Simulation summary

According to r2SCAN+rVV10, intermetallic KBaBi in P6<sub>3</sub>/mmc has a density ρ of 5.34 g/cm3, an E<sub>compound</sub> − E<sub>competing</sub> phases of -62 meV atom⁻¹ and a cohesive energy (E<sub>coh</sub>) of 2.84 eV per atom. At the r2SCAN+rVV10 level, B<sub>2</sub>As<sub>4</sub>O<sub>9</sub> in P6<sub>3</sub> shows a density ρ of 3.41 g/cm3, an E<sub>compound</sub> − E<sub>competing</sub> phases of 95 meV atom⁻¹ and a cohesive energy (E<sub>coh</sub>) of 5.00 eV per atom. According to r²SCAN, V2AuC in P63/mmc has a ρ<sub>ph</sub>(300 K) along the best-conducting direction (r2SCAN) of 16.30 μΩ·cm. According to r²SCAN, KLi2In2As3 in P-4m2 has an ε<sub>s</sub> of 17. At the r²SCAN level, Cs<sub>2</sub>ZrSnTe<sub>4</sub> (cesium zirconium tin telluride) in P2/c shows an ε<sub>inf</sub> of 10.12. At the GGA-PBE level, Sc<sub>2</sub>BeGe<sub>2</sub> (scandium beryllium germanide) in Immm shows a magnetization M of 0.0 μB per atom. According to r2SCAN+rVV10, IrBr<sub>3</sub> (iridium(III) bromide) in R-3 has a formation energy of -0.4 eV per atom. When IrBr3 (C2/m) is measured, the formation enthalpy is -177.8 kJ/mol (298.15 K). At the r²SCAN level, Sc<sub>2</sub>O<sub>2</sub>S (scandium oxysulfide) in P6<sub>3</sub>/mmc (remark: without LO-TO splitting) shows a highest Γ-point phonon frequency of 624 1/cm. At the r²SCAN level, CaY<sub>2</sub>O<sub>4</sub> (calcium yttrium oxide) in Fd-3m shows a density ρ of 4.23 g/cm3 and a cohesive energy (E<sub>coh</sub>) of 6.73 eV per atom. According to r²SCAN, CsZnAlS<sub>3</sub> (cesium zinc aluminum sulfide) in Amm2 has a volume of 25 Å³ per atom. At the r2SCAN+rVV10, harmonic level, RbAuTe (rubidium gold telluride) in P6<sub>3</sub>/mmc shows a max. phonon freq. (r2SCAN) of 160 1/cm, a r²SCAN minimum phonon frequency (negative if imaginary, otherwise set to 0) of 0 1/cm, a lowest Γ-point optical phonon frequency (r2SCAN, negative if imaginary) of 32 1/cm, a centroid of the Te-projected phonon DOS calculated with r2SCAN of 102 1/cm, an RMS displacement of Te along one axis at 0 K (r2SCAN) of 0.0422 Å and a mean force constant of Te (r2SCAN) of 93 N/m. According to PBEsol, fully quasi-harmonic, Zr2TaCN2 in P-3m1 has a full-QHA α<sub>V</sub>/3 at 300 K (PBEsol) of 8.0 ppm/K. According to r2SCAN+rVV10, averaged at 300 K, Bi2MnTe4 in R-3m has a direction-averaged hole mass of 0.65 m_0. According to HSE, 4H-lead iodide in P6<sub>3</sub>mc has a calculated band gap of 2.9 eV. Measurements on PbI2 (P63mc) find a band gap of 2.46 eV (nanostructure, 6 nm, band-edge photoluminescence peak wavelength). According to r²SCAN, CuScS<sub>2</sub> (copper scandium sulfide) in P2<sub>1</sub>/m has a volume of 19 Å³ per atom. Experimentally, CuScS2 (P3m1) has a volume of 18.40 Å³/atom (diffraction). At the HSE level, Cr2O3 in Ia-3 shows a calculated E<sub>g</sub>^dir of 3.73 eV and a density ρ of 5.10 g/cm3. Experiment gives Cr2O3 (R-3c) a density of 5.22 g/cm³ (296 K, bulk). Experiment gives Cr2O3 (corundum, R-3c) a smallest direct gap of 3.2 eV (film, 300 K, UV-Vis-IR absorption). According to r²SCAN, intermetallic Na<sub>2</sub>LiAu in Cmme has a magnetization M of 0.0 μB per atom. At the r2SCAN+rVV10 level, Cs<sub>2</sub>Pb<sub>2</sub>O<sub>3</sub> (cesium lead oxide) in Cmcm shows a formation energy of -1.4 eV per atom. At the r²SCAN level, zircon scandium vanadate shows an ε<sub>inf</sub> of 4.66, a lowest optical phonon frequency of 104 1/cm, a highest zone-centre vibrational frequency including the LO shift of 975 1/cm and a width of the negative-permittivity region between 770 and 1250 cm⁻¹ of 150 1/cm. According to an independent-particle absorption spectrum (r2SCAN+rVV10, shifted to HSE06's gap), NaCuS (sodium copper sulfide) in P6<sub>3</sub>/mmc has a birefringence at 589 nm of 0.495, an optical constant n at 589 nm of 2.53 and a calculated offset of the absorption edge above E<sub>g</sub> of 0.01 eV. According to r²SCAN, KTa2O5 in I41/amd has a calculated band gap of 0.0 eV. At the r2SCAN+D4 with independent particles and r2SCAN+D4's gap level, ZrNCl in R-3m shows an IPA optical dielectric constant of 5.68 and a variation of the optical absorption onset with polarisation of 0.02 eV. As measured, it has an electronic permittivity of 5 (in the basal plane, optical reflectivity). At the r²SCAN level, Li2YCu2As2 in R-3m shows a ρ<sub>ph</sub>(300 K) along the best-conducting direction (r2SCAN) of 48.61 μΩ·cm, a resistivity anisotropy ρ<sub>max</sub>/ρ<sub>min</sub> (r2SCAN) of 1.3, an electrical resistivity due to phonon scattering at 77 K, calculated with Ziman's formula and the r2SCAN functional of 12.26 μΩ·cm, a temperature coefficient of the phonon-limited resistivity at 300 K in r2SCAN of 0.348 % per K, a Drude mean free time of electrons at 300 K from the r2SCAN functional of 6.4 fs and a plasma energy ħω_p (r2SCAN) of 3.65 eV. At the isotropic Eliashberg theory in r2SCAN level, Th2Pb in I4/mmm shows a T<sub>c</sub> obtained from the isotropic Eliashberg equations with the r²SCAN functional of 0.0 K.